Calculated properties

## CsCl-type MnPd, antimony atom occupying a manganese lattice site, site fraction 1/16
DFT (PBEsol) results
lattice constant a: 3.068 Å
mean distance from the doped site to its 8 nearest neighbours: 2.690 Å
change in volume per atom: 1.786 %

## Cd<sub>5</sub>Hg<sub>3</sub>Se<sub>2</sub>Te<sub>6</sub> in Pmm2, #25, bromine atom occupying a tellurium lattice site (site 2 of 4), site fraction 1/12
DFT (r2SCAN) results
lattice constant a: 4.634 Å
lattice constant b: 18.41 Å
lattice constant c: 6.405 Å
mean distance from the doped site to its 4 nearest neighbours: 3.111 Å
change in volume per atom: 1.172 %

## barium iron tantalate in P4/mmm, #123
DFT (r2SCAN) results
remark: not the ground state
lattice constant a: 4.023 Å
lattice constant c: 8.323 Å

## Co<sub>3</sub>Pd<sub>2</sub> intermetallic in P-6m2, #187, iridium atom occupying a cobalt lattice site (site 2 of 4), with 16.7% iridium
DFT (r2SCAN) results
lattice constant a: 2.660 Å
lattice constant c: 21.20 Å
mean distance from the doped site to its 12 nearest neighbours: 2.714 Å
change in volume per atom: 2.410 %

## AsLiSSe in Pm, #6
DFT (r2SCAN) results
lattice constant a: 3.925 Å
lattice constant b: 3.755 Å
lattice constant c: 5.675 Å

## Ga<sub>2</sub>In<sub>3</sub>PSb<sub>4</sub> in Imm2, #44, arsenic atom occupying an antimony lattice site (site 1 of 4), site fraction 1/12
DFT (r2SCAN) results
lattice constant a: 4.386 Å
lattice constant b: 4.400 Å
lattice constant c: 31.26 Å
mean distance from the doped site to its 4 nearest neighbours: 2.522 Å
change in volume per atom: -1.502 %

## cadmium tin zinc oxide CdSn<sub>3</sub>Zn<sub>2</sub>O<sub>6</sub> in Pm, #6
r2SCAN+D3(BJ) results
remark: doubtful: a label or description may not fit the structure that was computed
lattice constant a: 6.475 Å
lattice constant b: 3.357 Å
lattice constant c: 9.412 Å

## manganese cobalt germanide MnCoGe in P6<sub>3</sub>/mmc, #194
DFT (PBEsol) results
lattice constant a: 4.021 Å
lattice constant c: 5.023 Å
expt.: a = 4.087, c = 5.316 Å (hexagonal Ni2In-type, X-ray diffraction)

## Cu2CdGeTe4 in I-42m, Au substituting for Cu, 1 in 8
DFT (r2SCAN) results
lattice constant a: 6.211 Å
lattice constant c: 12.04 Å
mean distance from the doped site to its 4 nearest neighbours: 2.711 Å
change in volume per atom: 1.267 %

## calcium titanium nickel arsenide Ca<sub>2</sub>TiNi<sub>3</sub>As<sub>4</sub> in C222, #21, lead atom occupying an arsenic lattice site (site 3 of 3), site fraction 1/12
DFT (PBEsol) results
lattice constant a: 5.825 Å
lattice constant b: 5.834 Å
lattice constant c: 10.08 Å
mean distance from the doped site to its 5 nearest neighbours: 2.679 Å
change in volume per atom: 2.601 %

## indium aluminum arsenide In<sub>2</sub>Al<sub>5</sub>As<sub>7</sub> in Cm, #8, zinc atom occupying an aluminum lattice site (site 2 of 5), site fraction 1/15
DFT (r2SCAN) results
lattice constant a: 13.59 Å
lattice constant b: 4.084 Å
lattice constant c: 12.31 Å
mean distance from the doped site to its 4 nearest neighbours: 2.453 Å
change in volume per atom: -0.099 %

## Y2ScAlN4 in I-4, Ge substituting for Al, 1 in 4
DFT (r2SCAN) results
lattice constant a: 4.995 Å
lattice constant c: 9.679 Å
mean distance from the doped site to its 4 nearest neighbours: 1.906 Å
change in volume per atom: 0.447 %

## copper metasilicate in P2<sub>1</sub>/m, #11, rhenium atom occupying a copper lattice site, site fraction 1/6
r2SCAN+rVV10 results
remark: not the ground state
lattice constant a: 2.853 Å
lattice constant b: 8.805 Å
lattice constant c: 4.586 Å
mean distance from the doped site to its 4 nearest neighbours: 2.000 Å
change in volume per atom: 3.168 %

## hafnium tungsten titanium oxide HfWTi<sub>2</sub>O<sub>8</sub> in P-4m2, #115
DFT (r2SCAN) results
lattice constant a: 3.905 Å
lattice constant c: 9.345 Å

## Hf<sub>2</sub>S<sub>4</sub>Se<sub>2</sub>Zr in C2, #5
HSE06+D3 results
lattice constant a: 6.357 Å
lattice constant b: 11.00 Å
lattice constant c: 6.172 Å
density: 5.650 g/cm³
mean distance to the nearest neighbour: 2.561 Å
β of the conventional cell: 90.87 °

## Ti<sub>5</sub>Cu intermetallic in Cmmm, #65
DFT (r2SCAN) results
lattice constant a: 4.031 Å
lattice constant b: 11.97 Å
lattice constant c: 4.023 Å

## CGe<sub>5</sub>Si<sub>2</sub> in Cm, #8
DFT (r2SCAN) results
lattice constant a: 12.52 Å
lattice constant b: 3.778 Å
lattice constant c: 6.568 Å

## KNbO<sub>8</sub>P<sub>2</sub> in C2/c, #15
hybrid DFT (HSE06) results
lattice constant a: 8.900 Å
lattice constant b: 9.188 Å
lattice constant c: 9.088 Å

## LiAuC2 in P-6m2, Ag substituting for Au, 1 in 12
DFT (r2SCAN) results
lattice constant a: 3.782 Å
lattice constant c: 5.210 Å
mean distance from the doped site to its 2 nearest neighbours: 2.022 Å
change in volume per atom: 0.072 %

## CaBi intermetallic in P4/mmm, #123
DFT (r2SCAN) results
lattice constant a: 3.752 Å
lattice constant c: 4.357 Å
density: 6.742 g/cm³
mean distance to the nearest neighbour: 3.433 Å
shortest distance between two atoms: 3.433 Å

## BrCl<sub>3</sub>PdTl<sub>2</sub> in Amm2, #38
DFT (r2SCAN) results
lattice constant a: 4.233 Å
lattice constant b: 10.46 Å
lattice constant c: 10.06 Å

## AcNa<sub>2</sub>SbTe<sub>4</sub> in P2/m, #10, bromine atom occupying a tellurium lattice site (next to 1 Ac, 3 Na and 2 Sb), site fraction 1/16
DFT (r2SCAN) results
lattice constant a: 7.924 Å
lattice constant b: 4.715 Å
lattice constant c: 7.939 Å
mean distance from the doped site to its 6 nearest neighbours: 3.357 Å
change in volume per atom: 0.920 %

## Nb<sub>2</sub>CuZn<sub>3</sub> intermetallic in P6<sub>3</sub>/mmc, #194, lithium atom occupying a zinc lattice site, site fraction 1/18
DFT (r2SCAN) results
lattice constant a: 5.026 Å
lattice constant c: 7.918 Å
mean distance from the doped site to its 12 nearest neighbours: 2.693 Å
change in volume per atom: -0.159 %

## manganese ditelluride in P-3m1, #164
r2SCAN+rVV10 results
lattice constant a: 3.918 Å
lattice constant c: 5.927 Å